Calculated properties

| crystal | symmetry | system | method | remark | result | lab value |
|---|---|---|---|---|---|---|
| tetradymite-type Sb2SeTe2 | R-3m | +3.6% uniaxial strain along [0001], other dimensions held | PBE+D3(BJ) | - | lowest Γ-point phonon frequency excluding acoustic modes (imaginary reported as negative) 45.81 cm-1 | - |
| sinoite (disilicon dinitride oxide) | - | at 8 GPa | DFT-LDA | - | calculated VBM–CBM gap 5.91 eV | - |
| ordered Ba0.25Sr0.75SiN2 | Cm, #8 | -1.5% biaxial strain in the (001) plane | DFT (PBEsol) | - | directional harmonic mean hole mass ⟨1/m_h*⟩⁻¹ 0.806 m0; ΔE vs. the undeformed cell 4.856 meV atom⁻¹; half-trace of the in-plane stress tensor (compression negative) -3.672 GPa | - |
| ordered Mo0.5W0.5S1.5Se0.5 | Pm, #6 | - | r2SCAN+rVV10 | - | calculated direct band gap 1.631 eV | - |
| HgSnSeTe | P-6m2, #187 | - | r2SCAN+D3(BJ) | - | mean atomic volume 36.1 Å³/atom | - |
| TaIrSi2 | Pmc21 | - | TPSS | - | mean atomic volume 14.5 Å³/atom | - |
| W2Nb3 | Fmmm, #69 | - | rVV10 | - | DOS near E_F (about ±0.2 eV) 0.841 states/eV per atom | - |
| PtCu5Sn6 | C2/m, #12 | +3% biaxial strain in the (001) plane, other dimensions held | DFT (PBE) | - | DOS near E_F (about ±0.4 eV) 0.357 states/eV per atom | - |
| TiNbO4 | Cmmm, #65 | -3% biaxial strain in the (100) plane | DFT (PBEsol) | - | mean atomic volume 10.5 Å³/atom | - |
| ordered Hf0.5Ti0.5O2 | Pmn21, #31 | +1.5% biaxial strain in the (001) plane | PET-OMAD-S (machine-learned potential) | - | ΔE vs. the undeformed cell 2.712 meV atom⁻¹; half-trace of the in-plane stress tensor (compression negative) 1.581 GPa | - |
| zirconium pentatelluride | Cmcm, #63 | +1% uniaxial strain along [100] | PBE+D3(BJ) | - | ΔE vs. the undeformed cell 0.760 meV atom⁻¹; uniaxial stress σ (positive in tension) 0.760 GPa | - |
| ordered Mg0.2Hg0.2Zn0.6S | R3m, #160 | - | PET-MAD-S 1.6 (machine-learned potential) | - | mean atomic volume 21.4 Å³/atom | - |
| HfGeSn3S5Se5 | P3m1, #156 | - | PBE+D3(BJ) | - | enthalpy of formation -0.60 eV atom⁻¹ | - |
| SnHfO4 | Cmmm, #65 | - | WC | - | enthalpy of formation -2.61 eV atom⁻¹ | - |
| La4Ni3O10 | I4/mmm | +1.6% biaxial strain in the (001) plane | PET-OMat-S (machine-learned potential) | - | mean atomic volume 12.6 Å³/atom | unstrained La4Ni3O10 (Cmce): volume 12.16 Å³/atom (diffraction) |
| Rb2PtC2 | P-3m1 | on the lattice of Cs2PtC2 | DFT-LDA | without LO-TO splitting | top zone-centre optical mode 1783 cm-1 | unstrained Rb2PtC2 (P-3m1): highest zone-centre phonon 1833 cm⁻¹ (powder, Raman) |
| BiAlO3 | R32, #155 | - | MACE-MPA-0 (machine-learned potential) | - | mean atomic volume 12.5 Å³/atom | - |
| zinc-blende aluminum nitride | - | - | GW (G0W0@PBE) | - | calculated direct band gap 5.426 eV | AlN (F-43m): smallest direct gap 5.93 eV (film, spectroscopic ellipsometry) |
| InGa5N6 | P3m1 | - | vdW-DF | - | mean atomic volume 13.1 Å³/atom | - |
| YAlN2 | P4/mmm, #123 | - | PET-MAD-S 1.6 (machine-learned potential) | - | Hill shear modulus 139.4 GPa; E_VRH 330.4 GPa; c11 367.7 GPa; c12 66.66 GPa; c13 87.52 GPa; c33 356.1 GPa | - |
| ScGe2SbTe5 | P3m1, #156 | - | rev-vdW-DF2 | doubtful | average electron effective mass 0.25 m0 | - |
| Ce3ZrO8 | C2/m | - | DFT (r2SCAN) | - | mean atomic volume 12.8 Å³/atom | - |
| glaserite K1.5Na0.5SO4 | - | at 10 GPa | DFT (PBE) | doubtful | directional harmonic mean hole mass ⟨1/m_h*⟩⁻¹ 5.021 m0 | - |
| Co2Au | P63/mmc | at 6 GPa | DFT (PBEsol) | - | DOS near E_F (about ±0.2 eV) 1.528 states/eV per atom; spin polarization near E_F -79.41 %; maximum local spin moment 1.781 μB | - |